First-principles data

PBEsol gives Ti2NbSi3 in P-6m2 a volume of 15 Å³/atom.
MACE-MPA-0 (machine-learned potential) gives CdZn2STe2 in I-4m2 (+3% uniaxial strain along [001]) (remark: without LO-TO splitting) a highest zone-center phonon of 237 cm-1.
When unstrained RuB2 (Pmmn) is measured, the volume is 8.97 Å³/atom (diffraction). vdW-DF-cx predicts that orthorhombic ruthenium diboride (-0.5% biaxial strain in the (100) plane) has a volume of 9 Å³/atom.
r2SCAN gives Cr3Si-type Mo3Pt a density of states within about 0.2 eV of the Fermi level of 1.022 states/eV per atom.
HSE06 gives barium lutetium selenide (Ba3Lu2Se6) in I4/mmm a computed band gap of 2.0 eV.
PET-OMat-S (machine-learned potential) predicts that TaIrCo4 in F-43m (remark: without LO-TO splitting) has a highest zone-center phonon of 362 cm-1.
HSE06 gives rubidium sodium sulfide (RbNaS) in P-6m2 a computed band gap of 2.8 eV.
r2SCAN+D3(BJ)-ATM gives radium strontium selenide (RaSr2Se3) in P-3m1 (+2% biaxial strain in the (11-20) plane) a lowest optical phonon at the zone centre (negative if imaginary) of 54.60 cm⁻¹, a mean electronic relative permittivity of 4.695 and a long-wavelength refractive index (mean over directions) of 2.167.
PBEsol gives ScPdSn intermetallic in P63mc (remark: doubtful) a density of states within about 0.2 eV of the Fermi level of 0.758 states/eV per atom.
vdW-DF3-opt2 gives Al5C3N in P63mc (+1% uniaxial strain along [11-20]) an energy relative to the unstrained cell of 0.971 meV/atom and a uniaxial stress, positive in tension of 2.774 GPa.
LDA predicts that tungsten (W) in P6/mmm has a density of states within about 0.2 eV of the Fermi level of 1.241 states/eV per atom and a mean Fermi velocity of 3.994 10⁵ m/s.
TASK predicts that Li2CdSnTe2Se2 in Fmm2 (remark: doubtful) has a hole mass (harmonic mean over directions) of 0.806 m_e.
OFR2 predicts that AgRuAu2 intermetallic in I-4m2 has a formation energy of 0.4 eV/atom.
HSE06 gives NaAgF2 in P21/m (+1% uniaxial strain along [100]) a computed band gap of 2.7 eV.
Experimentally, MgMoO4 (C2/m) at ambient pressure has a static permittivity of 7 (polycrystal, microwave measurement). PBEsol predicts that wolframite-type magnesium molybdate in P2/c (at 6 GPa) has a static dielectric constant of 14.
G0W0+BSE gives RbAuICl in R3m a binding energy of the lowest direct exciton of 2.287 eV, an energy of the lowest bright exciton of 5.631 eV and a refractive index at 589 nm with excitons of 1.649.
TASK predicts that K2MgC2O6 in R-3m has a computed smallest direct gap of 5.926 eV.
r2SCAN predicts that LuZnAsO in R-3m has an electron effective mass of 0.28 m_e.
HSE06 predicts that Sr4Ti3O10 in I4/mmm (-1% biaxial strain in the (001) plane) has a computed smallest direct gap of 3.716 eV.
r2SCAN gives ordered MgS0.6Se0.4 in Cm (-2.4% biaxial strain in the (001) plane) a longest distance from Mg to its first shell of neighbours of 2.558 Å and a strain normal to the (001) plane of 2.801 %.
PBEsol gives NaBaOH in P4/nmm a lowest optical phonon at the zone centre (negative if imaginary) of 46.94 cm⁻¹.
MACE-MPA-0 (machine-learned potential) gives Ta2Nb3Mn intermetallic in R-3m (remark: without LO-TO splitting) a highest zone-center phonon of 304 cm-1.
optB88-vdW predicts that Al6N2P2SbAs in P1 has a density of states within about 0.4 eV of the Fermi level of 0.070 states/eV per atom.
PBEsol gives aluminum nickel phosphide (AlNiP) in P-6m2 (remark: without LO-TO splitting) a highest zone-center phonon of 428 cm-1.
r2SCAN predicts that W2NbCN2 in Imm2 has a density of states within about 0.4 eV of the Fermi level of 0.323 states/eV per atom.
Experimentally, unstrained Ta2Se (P4/nmm) has a volume of 18.67 Å³/atom (diffraction). HSE06+D3(BJ) gives tantalum selenide (Ta2Se) in P4/nmm (+1% biaxial strain in the (001) plane) a volume of 17 Å³/atom.
r2SCAN+D4 predicts that CaAgTeCl in R-3m has a hole mass (harmonic mean over directions) of 0.560 m_e.
SOGGA gives Ti2Cr intermetallic in Cmcm a density of states within about 0.2 eV of the Fermi level of 1.462 states/eV per atom.
PBEsol gives copper telluride (Cu3Te2) in R32 a volume of 19 Å³/atom.
LDA predicts that antiperovskite Ba3SnO in Pm-3m has a formation energy of -1.6 eV/atom.
HSE06 predicts that Ga7P2N2Sb3 in R3m has a volume of 21 Å³/atom.
PBEsol predicts that scandium sulfide (Sc3S) in Cmcm has a volume of 19 Å³/atom.